Calculated properties

We ran r2SCAN meta-GGA on Li<sub>6</sub>YLuAs<sub>4</sub> (C2/m, #12) ((100) in-plane biaxial strain of +1%) (remark: without LO-TO splitting) and found that its highest zone-center phonon is 457 cm⁻¹.

We ran MACE-MPA-0 (machine-learned potential) on MgTi4AlC2 (P-6m2) (remark: without LO-TO splitting) and found that its highest zone-center phonon is 550 cm⁻¹.

We ran PET-MAD-S 1.6 (machine-learned potential) on cotunnite-type CaF<sub>2</sub> (remark: without LO-TO splitting) and found that its highest zone-center phonon is 427 cm⁻¹. When CaF2 (fluorite, Fm-3m) is measured, the highest zone-centre phonon is 320 cm⁻¹ (Raman spectroscopy).

When Ni<sub>2</sub>PtMn (P4/mmm, #123) (using the Ni<sub>2</sub>PtPd cell parameters) is calculated with MACE-MPA-0 (machine-learned potential) (remark: without LO-TO splitting), the highest zone-center phonon is 231 cm⁻¹.

We ran r2SCAN meta-GGA on Sr<sub>2</sub>Fe<sub>2</sub>OS<sub>2</sub>Cl<sub>2</sub> (I4/mmm, #139) (+1% uniaxial strain parallel to [001]) (remark: without LO-TO splitting) and found that its highest zone-center phonon is 357 cm⁻¹.

We ran r2SCAN meta-GGA on BaAg<sub>2</sub>Si<sub>2</sub> (I4/mmm, #139) ((110) in-plane biaxial strain of -2%) (remark: without LO-TO splitting) and found that its highest zone-center phonon is 378 cm⁻¹.

We ran GFN1-xTB (tight binding) on Ga<sub>5</sub>P<sub>2</sub>As<sub>3</sub> (I-4m2, #119) (remark: without LO-TO splitting) and found that its highest zone-center phonon is 321 cm⁻¹.

When Hf<sub>3</sub>VN (Pm-3m, #221) is calculated with DFT (PBEsol) (remark: without LO-TO splitting), the highest zone-center phonon is 581 cm⁻¹.

We ran r2SCAN meta-GGA on SrCO<sub>3</sub> (R3m, #160) (remark: without LO-TO splitting) and found that its highest zone-center phonon is 1438 cm⁻¹. In the lab, SrCO3 (Pnma) shows a highest zone-centre phonon of 1546 cm⁻¹ (298 K, Raman spectroscopy).

When AuAlTe<sub>2</sub> (I-42d, #122) is calculated with HSE06 hybrid DFT (remark: without LO-TO splitting), the highest zone-center phonon is 316 cm⁻¹.

When Si7Ge9 (P3m1) (+1.6% uniaxial strain along [0001]) is calculated with PET-OMat-S (machine-learned potential) (remark: without LO-TO splitting), the highest zone-center phonon is 463 cm⁻¹.

When rhombohedral Li2TiI6 (R-3) (in the unit cell of Li2HfI6) is calculated with rVV10 (remark: without LO-TO splitting), the highest zone-center phonon is 248 cm⁻¹.

We ran HSE06 hybrid DFT on TiIr<sub>3</sub> (Pm-3m, #221) (using the TiNi<sub>3</sub> cell parameters) (remark: without LO-TO splitting) and found that its highest zone-center phonon is 359 cm⁻¹.

When NaHf<sub>2</sub>N<sub>3</sub> (P-3m1, #164) (under biaxial strain of +1% in the (0001) plane, other dimensions fixed) is calculated with PET-MAD-S 1.6 (machine-learned potential) (remark: without LO-TO splitting), the highest zone-center phonon is 616 cm⁻¹.

When ScZr<sub>3</sub>O (Pm-3m, #221) is calculated with r2SCAN meta-GGA (remark: without LO-TO splitting), the highest zone-center phonon is 444 cm⁻¹.

When Y<sub>2</sub>Cu<sub>2</sub>Te (P-6m2, #187) is calculated with DFT (PBEsol) (remark: without LO-TO splitting), the highest zone-center phonon is 247 cm⁻¹.

When Y6P3TeS2 (C2/m) (+2.25% shear strain between [100] and [010]) is calculated with DFT (PBEsol) (remark: without LO-TO splitting), the highest zone-center phonon is 351 cm⁻¹.

We ran MACE-MPA-0 (machine-learned potential) on Ga<sub>3</sub>AlAs<sub>2</sub>Sb<sub>2</sub> (R3m, #160) (remark: without LO-TO splitting) and found that its highest zone-center phonon is 335 cm⁻¹.

When Mg2HgZnS4 (P-4m2) is calculated with BEEF-vdW (remark: without LO-TO splitting), the highest zone-center phonon is 383 cm⁻¹.

When cubic antiperovskite Sr<sub>3</sub>SnO (-1.6% uniaxial strain parallel to [001]) is calculated with r2SCAN meta-GGA (remark: without LO-TO splitting), the highest zone-center phonon is 278 cm⁻¹.

We ran HISS+SOC on TiSe (P-6m2, #187) (remark: without LO-TO splitting) and found that its highest zone-center phonon is 308 cm⁻¹.

We ran CAM-B3LYP+SOC on BeAgAuGeS4 (I-4) (remark: without LO-TO splitting) and found that its highest zone-center phonon is 546 cm⁻¹.

We ran r2SCAN meta-GGA on Cd<sub>3</sub>ZnTe<sub>3</sub>S (Pmm2, #25) (-1% uniaxial strain parallel to [001]) (remark: without LO-TO splitting) and found that its highest zone-center phonon is 258 cm⁻¹.

We ran r2SCAN meta-GGA on La<sub>3</sub>Y<sub>3</sub>InGa<sub>2</sub>Ge<sub>3</sub> (C2, #5) ((001) in-plane biaxial strain of +1.5%) (remark: without LO-TO splitting) and found that its highest zone-center phonon is 177 cm⁻¹.

We ran HSE06 hybrid DFT on YNi<sub>3</sub>Au<sub>2</sub> (P6/mmm, #191) (remark: without LO-TO splitting) and found that its highest zone-center phonon is 256 cm⁻¹.

When AgAuCuNbTe<sub>4</sub> (P222, #16) is calculated with DFT (PBEsol) (remark: without LO-TO splitting), the highest zone-center phonon is 244 cm⁻¹.

When SrCaAu<sub>2</sub>Ga<sub>2</sub> (P-3m1, #164) (+0.75% uniaxial strain parallel to [1-100]) is calculated with r2SCAN meta-GGA (remark: without LO-TO splitting), the highest zone-center phonon is 206 cm⁻¹.

When TlInZnSiTe<sub>4</sub> (I222, #23) (+1% uniaxial strain parallel to [100]) is calculated with HSE06 hybrid DFT (remark: without LO-TO splitting), the highest zone-center phonon is 357 cm⁻¹.

When CdZn<sub>3</sub>Se<sub>4</sub> (Pm, #6) (using the MgZn<sub>3</sub>Se<sub>4</sub> cell parameters) is calculated with DFT (PBEsol) (remark: without LO-TO splitting), the highest zone-center phonon is 233 cm⁻¹.

We ran DFT-LDA on CdAt<sub>2</sub> (P4<sub>2</sub>/nmc, #137) (remark: without LO-TO splitting) and found that its highest zone-center phonon is 160 cm⁻¹.

We ran r2SCAN meta-GGA on In<sub>4</sub>NPAs<sub>2</sub> (R3m, #160) (uniaxial [1-100] strain of +2%, laterally clamped) (remark: without LO-TO splitting) and found that its highest zone-center phonon is 498 cm⁻¹.

When Hf2Ti2Ru (R-3m) is calculated with WC (remark: without LO-TO splitting), the highest zone-center phonon is 242 cm⁻¹.